| formula | symmetry | method | volume per atom [A^3/atom] | experiment |
|---|---|---|---|---|
| Nb3Ge | Cmcm | HSE12s | 16.9 | Nb3Ge (Pm-3n): volume 17.25 Å³/atom (diffraction) |
| ReAu5 | Amm2 | PBEsol | 16.5 | - |
| AlB2-type BaGa2 | - | PET-OMAD-S (machine-learned potential) | 28.0 | - |
| GaB2 | P6/mmm | r2SCAN | 9.4 | - |
| Ag4TaNb3O12 | Im-3m | PBEsol | 12.3 | - |
| Ag3In | P6_3/mmc | r2SCAN | 18.3 | Ag3In (Pm-3m): volume 17.79 Å³/atom (diffraction) |
| ZrTi3N2 | Amm2 | r2SCAN+SOC | 13.2 | - |
| Ru3Co3Ni2Al4 | P2/m | SevenNet-l3i5 (machine-learned potential) | 12.3 | - |